Calculated properties

formula & space group & functional & atomic volume [Å³/atom] & experimental value \\
\hline
Ca2PtAsTe & P63/mmc & DFT-r2SCAN & 25 & - \\
potassium terbium chloride KTbCl$_{4}$ & No. 125 & r2SCAN+rVV10 & 26 & - \\
samarium silver titanium oxide SmAgTiO$_{4}$ & No. 113 & DFT-r2SCAN & 13 & - \\
Sr$_{4}$Ca$_{6}$O$_{26}$P$_{6}$ & No. 143 & DFT-r2SCAN & 13 & - \\
silver platinum oxide AgPt$_{3}$O$_{4}$ & No. 223 & DFT-r2SCAN & 12 & - \\
Ba-Ir-Al compound Ba$_{2}$Ir$_{9}$Al$_{9}$ & No. 38 & r2SCAN+rVV10 & 16 & - \\
BiBO$_{3}$ (bismuth orthoborate) & No. 173 & DFT-r2SCAN & 13 & BiBO3 (P21/c): volume = 13.07 Å³/atom (diffraction) \\
In$_{4}$TiZr$_{3}$Si$_{6}$Te$_{2}$ & No. 38 & r2SCAN+rVV10 & 20 & - \\
Ca$_{16}$Si$_{3}$BiSbTe$_{7}$ & No. 1 & DFT-r2SCAN & 30 & - \\
Pt-Cu-Ag compound Pt$_{2}$CuAg & No. 166 & DFT-r2SCAN & 15 & - \\
lithium platinum boride Li$_{2}$Pt$_{2}$B & No. 127 & DFT-r2SCAN & 14 & - \\
Nb$_{2}$TiSr$_{2}$Tl$_{2}$O$_{10}$ & No. 42 & DFT-r2SCAN & 14 & - \\
Nb2PdS4 & R-3m & r2SCAN+rVV10 & 18 & - \\
scandium zirconium sulfide Sc$_{4}$Zr$_{9}$S$_{24}$ & No. 162 & r2SCAN+rVV10 & 23 & - \\
potassium niobium tungsten sulfide KNbW$_{6}$S$_{14}$ & No. 174 & r2SCAN+rVV10 & 23 & - \\
BiAs$_{3}$O$_{6}$ & No. 19 & r2SCAN+rVV10 & 16 & - \\
Mg$_{8}$Ag$_{15}$TlGe$_{8}$Se$_{32}$ & No. 81 & DFT-HSE06 & 26 & - \\
nickel zinc arsenide NiZnAs & No. 129 & DFT-r2SCAN & 14 & - \\
V$_{7}$TiMnAg$_{7}$O$_{8}$F$_{32}$ & No. 1 & DFT-r2SCAN & 13 & - \\
TaMoTe2S2 & P-3m1 & optB86b-vdW & 22 & - \\
Ti-Tc-Al compound Ti$_{2}$TcAl & No. 123 & DFT-r2SCAN & 15 & - \\
iridium platinum phosphide Ir$_{3}$Pt$_{5}$P$_{3}$ & No. 109 & DFT-PBEsol & 15 & - \\
magnesium manganese niobium nitride Mg$_{4}$MnNbN$_{6}$ & No. 5 & DFT-r2SCAN & 10 & - \\
Sc2Zr3In10Sn5 & F222 & DFT-r2SCAN & 23 & - \\
NiMgP$_{2}$O$_{7}$ & No. 5 & r2SCAN+U & 11 & - \\
calcium magnesium selenide CaMgSe$_{2}$ & No. 166 & DFT-r2SCAN & 23 & - \\
Ga$_{2}$Ge$_{2}$O$_{7}$ & No. 14 & DFT-r2SCAN & 12 & - \\
Sc$_{3}$BO$_{2}$ & No. 194 & DFT-r2SCAN & 12 & - \\
Na2Nb2MoO6 & C2221 & DFT-r2SCAN & 12 & - \\
ZnMgGe$_{2}$AsP$_{3}$ & No. 1 & r2SCAN+rVV10 & 21 & - \\
Cs-Na-In-Bi compound Cs$_{2}$NaInBi$_{2}$ & No. 72 & r2SCAN+rVV10 & 41 & - \\
RbAgIn2O4 & P63/mmc & DFT-r2SCAN & 15 & - \\